{"compound": "spinel zinc chromite", "method": "r2SCAN0", "compression modulus [GPa]": 214, "measured": "bulk modulus 183.1 GPa (spinel)"}
{"compound": "In", "space_group": "I4/mmm", "method": "vdW-DF2", "compression modulus [GPa]": 20, "measured": "bulk modulus 41.1 GPa (300 K)"}
{"compound": "rock salt silver monochloride", "space_group": "Fm-3m", "method": "HSE06 hybrid DFT", "compression modulus [GPa]": 42, "measured": "bulk modulus 44 GPa"}
{"compound": "rock-salt SrO", "space_group": "Fm-3m", "method": "B3LYP", "compression modulus [GPa]": 88, "measured": "bulk modulus 89 GPa"}
{"compound": "carobbiite (potassium fluoride)", "method": "DFT (PBE)", "compression modulus [GPa]": 29, "measured": "bulk modulus 31.9 GPa (cubic, single crystal, 298 K, derived from single-crystal elastic constants)"}
{"compound": "PbFeO(BO3)", "space_group": "Pnma", "method": "PBE0", "compression modulus [GPa]": 67}
{"compound": "rutile GeO2", "space_group": "P42/mnm", "method": "AM05", "compression modulus [GPa]": 224, "measured": "bulk modulus 258.85 GPa (rutile, 293 K, adiabatic, Hill average of single-crystal constants, ultrasonic pulse)"}
{"compound": "hexagonal chromium(I) hydride", "space_group": "P63/mmc", "method": "PBE+U", "compression modulus [GPa]": 73, "measured": "bulk modulus 248 GPa (298 K, DAC XRD compression)"}
{"compound": "ceria (CeO2)", "space_group": "Fm-3m", "method": "r2SCAN0", "compression modulus [GPa]": 219, "measured": "bulk modulus 220 GPa (powder, high-pressure synchrotron X-ray diffraction)"}
{"compound": "KAl3(SO4)2(OH)6", "space_group": "R-3m", "method": "BLYP", "compression modulus [GPa]": 46}
{"compound": "TbPO4", "space_group": "I41/amd", "method": "AM05", "compression modulus [GPa]": 143}
{"compound": "fcc palladium", "method": "AM05", "compression modulus [GPa]": 203, "measured": "bulk modulus 190.9 GPa (fcc)"}
{"compound": "wolframite-type indium orthoniobate", "method": "rev-vdW-DF2", "compression modulus [GPa]": 168, "measured": "bulk modulus 179 GPa (powder, synchrotron X-ray diffraction under pressure)"}
{"compound": "body-centered cubic wolfram", "method": "OFR2", "compression modulus [GPa]": 327, "measured": "bulk modulus 308 GPa (bcc)"}
{"compound": "galenobismutite (PbBi2S4)", "method": "OFR2", "compression modulus [GPa]": 45, "measured": "bulk modulus 43.9 GPa (galenobismutite, single crystal, single-crystal X-ray diffraction)"}
{"compound": "1T-titanium(IV) selenide", "method": "revPBE+D3", "compression modulus [GPa]": 53}